Compound	Space group	System	measured	Method	Remark	m_e* [mₑ]
LaZnPO	P4/nmm	-1% biaxial strain in the (100) plane	-	GGA-PBE	-	0.26
39R-SiC	-	+1.5% isotropic strain within the (0001) plane	unstrained SiC (phase not stated): electron mass = 0.6 m_e (mean value)	GGA-PBEsol	-	0.46
ordered CsPbCl1.5Br1.5	P-4m2, No. 115	+1% isotropic strain within the (001) plane	-	GGA-PBEsol	-	0.26
GaAlP2	Pmn21	on the lattice of GaAlAs2	-	GGA-PBE	-	0.10
Ba2PbWO6	I4/m, No. 87	fixed Ba2CaWO6 cell	-	GGA-PBE	-	0.61
AlN	-	+0.5% [0001] uniaxial strain	-	PBEsol+D3(BJ)	-	0.30
InGa3S4	P3m1	-	-	rev-vdW-DF2	-	0.16
t-ZrO2	-	-	-	DFT-LDA	-	0.75
Na4SnS4	P-421c, No. 114	-1% [110] uniaxial strain	-	GGA-PBE	-	0.32
AlB3N4	P-4m2, No. 115	-	-	r²SCAN	-	0.46
GeZrTi2O8	Imm2	-	-	GGA-PBE	-	0.90
TiPtS4	P2/m, No. 10	-	-	PBE+D3(BJ)	doubtful: the gap is so narrow that the bands may be inverted	0.38
SnSi9	I-4m2	-	-	GFN1-xTB (tight binding)	-	0.45
ordered Al0.5Ga0.5N	P3m1, No. 156	uniaxially strained by -1.5% along [1-100], zero transverse strain	-	TASK	-	0.25
Pb3MgSnS5	I4mm, No. 107	-	-	GGA-PBEsol	-	0.23
WS2	P63/mmc, No. 194	[11-20], [0001] shear strain component = +1.5%	-	GFN1-xTB (tight binding)	doubtful	0.85
NaAuBr3	C2/m, No. 12	-	-	GGA-PBE	doubtful	0.29
Ge6SeTe5	Cm, No. 8	+2% isotropic strain within the (001) plane	-	r²SCAN	-	0.25
Cd3SSe2	Cm, No. 8	-1% [001] uniaxial strain	-	r²SCAN	-	0.12
cubic SrTiO3	-	+2% [001] uniaxial strain	SrTiO3 (Pm-3m): electron mass = 1.5 mₑ (a cyclotron mass, at a low temperature, by quantum oscillations, on electron-doped single crystals)	GGA-PBE	-	0.59
cubic CsSnBr3	Pm-3m	+2% uniaxial strain along [110], other dimensions held	-	PBE+D3(BJ)	-	0.13
PbSe	-	atomically thin sheet, uniaxial ΔL/L_0 = -0.5% along the in-plane direction orthogonal to a shortest lattice vector	-	r²SCAN	-	0.14
ordered Sn0.75Ge0.25O2	Cmmm, No. 65	+2% [010] uniaxial strain	-	GGA-PBE	-	0.16
MgSnO2	Amm2	-	-	SCAN	-	0.24
ordered Ge2.5Si0.5N4	I-4, No. 82	+1.2% isotropic strain within the (001) plane	-	GGA-PBEsol	-	0.25
AlBN2	P-4m2, No. 115	-1% isotropic strain within the (100) plane	-	GGA-PBEsol	-	0.42
ordered Sr0.5Ca0.5ZrO3	P4/mmm, No. 123	-	-	GGA-PBE	-	0.52
hexagonal BN	-	+3% (0001) biaxial strain, out-of-plane dimension fixed	-	non-SCC DFTB+LJ (tight binding)	-	0.63
LaGaBi2O6	R3, No. 146	-	-	r2SCAN+rVV10	-	2.00
I2O5	P21/c, No. 14	+3% (010) biaxial strain, out-of-plane dimension fixed	-	GGA-PBEsol	-	0.80
ordered In0.75Ga0.25P	P-43m, No. 215	-	-	GLLB-SC	-	0.10
gamma-WO3	-	+2% isotropic strain within the (001) plane	unstrained WO3 (P21/c): electron mass = 0.9 m_e (298 K, approximate value)	r²SCAN	-	0.35